First-principles data

Crystal & Space group & Case & Functional & Remark & Result & experiment \\
\hline
Ga3AlN4 & P3m1 & - & DFT (PBEsol) & - & direction-averaged hole mass mh (harmonic mean) 0.537 m_0 & - \\
YInTaNbO8 & P2 & - & DFT (PBEsol) & - & direction-averaged hole mass mh (harmonic mean) 1.844 m_0 & - \\
MgCd3ZnTe5 & Cm & biaxially strained by -1% in the (001) plane & DFT (PBEsol) & - & direction-averaged hole mass mh (harmonic mean) 0.209 m_0; strain energy per atom 1.227 meV/atom; average in-plane normal stress (+ tensile, − compressive) -0.548 GPa & - \\
SnHfSi2O8 & Pmmm & - & DFT (PBE) & - & direction-averaged hole mass mh (harmonic mean) 1.978 m_0; isotropic shear modulus μ (Hill approximation) 108.8 GPa; E_VRH 279.0 GPa & - \\
CaMg2Bi2 & P-3m1 & - & DFT (PBE) & - & direction-averaged hole mass mh (harmonic mean) 0.084 m_0; isotropic shear modulus μ (Hill approximation) 22.40 GPa; E_VRH 55.47 GPa; elastic modulus C11 67.90 GPa; elastic modulus C12 23.96 GPa & hole mass 0.46 m_e (single crystal, density-of-states mass from room-temperature Seebeck and Hall data) \\
Sc3In2N5 & R-3m & - & vdW-DF-C09 & - & direction-averaged hole mass mh (harmonic mean) 0.411 m_0 & - \\
FeCl3 (ferric chloride) & - & free-standing 2D crystal & DFT (PBE) & doubtful & direction-averaged hole mass mh (harmonic mean) 4.611 m_0 & - \\
MgCdS2 & R-3m & biaxially strained by -0.75% in the (0001) plane & DFT (PBE) & - & direction-averaged hole mass mh (harmonic mean) 0.747 m_0; strain energy per atom 1.117 meV/atom; average in-plane normal stress (+ tensile, − compressive) -1.084 GPa & - \\
GaInSiGeO7 & P1 & - & DFT (PBE) & doubtful & direction-averaged hole mass mh (harmonic mean) 2.769 m_0 & - \\
Hf2Sn2SeS7 & P1 & (001) in-plane biaxial strain of +1.5%, no out-of-plane cell relaxation & DFT (PBEsol) & doubtful: the gap is so narrow that the bands may be inverted & direction-averaged hole mass mh (harmonic mean) 0.463 m_0 & - \\
AlB3N4 & Imm2 & - & r²SCAN+D3(BJ) & doubtful & direction-averaged hole mass mh (harmonic mean) 1.133 m_0 & - \\
TiSiC2 & R3m & - & revTPSS & - & direction-averaged hole mass mh (harmonic mean) 1.364 m_0 & - \\